When Hf$_2$IrNi (space group P4/mmm) is calculated with LDA, the average DOS within approximately ±0.2 eV of the Fermi level is 0.814 states/eV per atom and the avg. Fermi velocity v$_F$ is 3.603 10⁵ m/s.
Experimentally, Bi2Se3 (Pnma) has a = 11.83, b = 4.09, c = 11.62 Å (diffraction, on the paper's own axes). Experimentally, Bi2Se3 (hexagonal, R-3m) has a density of 7.5 g/cm³ (298 K). When orthorhombic Bi2Se3 (space group Pnma) is calculated with PBE, the lattice constant a is 12.63 angstrom, the b-axis lattice constant is 4.161 angstrom, the c is 11.60 angstrom, the ρ is 7.137 g/cm^3 and the average distance from each atom to its closest neighbor is 2.798 angstrom.
We ran PBE on ordered Hf$_{0.4}$Zr$_{0.6}$O$_2$ (space group R$\bar{3}$m) (under an applied pressure of 8 GPa) and found that its ΔV/V$_0$ is -3.046 %.
When CaMgTi$_2$O$_6$ (space group Imm2) is calculated with PBE, the hole conductivity effective mass (directional harmonic mean) is 1.108 m₀.